Computed values

## Sn2SSe (Amm2), 2D sheet, 1 layer
PBEsol results
remark: doubtful
VBM depth below vacuum: 4.38 eV

## Rb2CO3 (P6_3/mcm), (10-11) slab, 6.1 Å film
PBE0@PBE results
VBM depth below vacuum: 4.93 eV

## half-Heusler ScPdSb, (1 1 0) slab, 4.4 Å film
PBEsol results
VBM depth below vacuum: 4.04 eV

## HfSnO4 (Cmmm), (0 1 0) slab, 13.6 Å film
PBEsol results
VBM depth below vacuum: 7.37 eV

## AlGaAs2 (Cm), (010) surface, 6.0 Å film
LDA results
VBM depth below vacuum: 5.57 eV

## InGaP2 (P3m1), (11-20) slab, 4.0 Å film
HSE06@PBE results
VBM depth below vacuum: 6.14 eV

## diamond-cubic Ge (Fd-3m), (0 0 1) slab, 5.8 Å film, hydrogen-capped
r2SCAN results
VBM depth below vacuum: 5.27 eV

## NaSnP (P6_3mc), (11-20) slab, 7.9 Å film
PBEsol results
VBM depth below vacuum: 3.45 eV

## β-Ga2Se3, (0 1 0) slab, 12.0 Å film
LDA results
VBM depth below vacuum: 5.56 eV

## WMoS2Se2 (Pm), 2D sheet, 1 layer
PBE+D3(BJ) results
remark: doubtful
VBM depth below vacuum: 5.88 eV

## SnGe (Pmma), (1 0 0) slab, 6.5 Å film, hydrogen-capped
PBEsol results
VBM depth below vacuum: 4.56 eV

## HgCd2SeTe2 (I-4m2), (1 0 0) slab, 4.6 Å film
revPBE+D3 results
VBM depth below vacuum: 5.20 eV

## wurtzite-derived MgGeN2, (1 0 0) slab, 8.3 Å film
r2SCAN+D3(BJ)-ATM results
VBM depth below vacuum: 5.01 eV

## Al4P2AsSb (R3m), (11-20) slab, 6.1 Å film
PBEsol+D3(BJ) results
VBM depth below vacuum: 5.08 eV

## InGaAlAs3 (P3m1), (11-20) slab, 4.1 Å film
PBEsol+D3 results
VBM depth below vacuum: 5.37 eV

## wurtzite InN (P63mc), (11-20) surface, 7.2 Å film
PBE results
VBM depth below vacuum: 5.35 eV

## zinc-blende GaP, (1 1 0) slab, 5.8 Å film
PBEsol results
VBM depth below vacuum: 5.38 eV
experiment: ionisation energy 6.01 eV ((110) face)

## Sb2SSeTe (R3m), 2D sheet, 2 layers
LDA results
remark: doubtful
VBM depth below vacuum: 5.32 eV

## Cu2InGaO4 (P-3m1), (10-10) slab, 10.9 Å film
PBEsol results
VBM depth below vacuum: 5.09 eV

## orthorhombic Bi2Se3, (1 0 0) slab, 5.8 Å film
PBE results
VBM depth below vacuum: 5.51 eV

## SnGeO4 (Cmmm), (1 0 0) slab, 9.7 Å film
HSE06 results
VBM depth below vacuum: 8.86 eV

## InAlSSe, 2D sheet
LDA results
remark: doubtful
VBM depth below vacuum: 5.83 eV

## MgZnSe2 (R3m), (11-20) slab, 10.2 Å film
PBEsol results
VBM depth below vacuum: 5.89 eV

## Ga3Al2Sb5 (Imm2), (1 0 0) slab, 4.3 Å film
PBEsol results
VBM depth below vacuum: 4.95 eV

## wurtzite InSb, (10-10) slab, 8.1 Å film
PBE results
VBM depth below vacuum: 4.60 eV
experiment: InSb (F-43m): ionisation energy 4.8 eV (photoemission threshold)

## BiSbSe3 (R3m), sheet, 1 layer
r2SCAN+rVV10 results
remark: doubtful
VBM depth below vacuum: 5.83 eV

## BiSbSe2Te (R3m), 2D sheet, 1 layer
PBE+D3(BJ) results
VBM depth below vacuum: 5.58 eV

## GaAl2PAs2 (P3m1), (11-20) surface, 7.9 Å film
SCAN results
VBM depth below vacuum: 5.62 eV

## antifluorite Mg2Pb, (1 1 0) slab, 19.6 Å film
PBE results
VBM depth below vacuum: 3.67 eV

## ZrSnS4 (P2/m), sheet, 2 layers
PBE+D3(BJ) results
VBM depth below vacuum: 6.56 eV

## Pb3SnO4 (Pm), 2D sheet, 2 layers
HSE06@PBE results
remark: doubtful
VBM depth below vacuum: 5.67 eV

## Bi2InSbTe6, neutral tellurium vacancy (next to 1 Bi and 2 Sb) in a sheet, 20-atom cell
PBEsol+D3(BJ) results
remark: doubtful
VBM depth below vacuum: 4.65 eV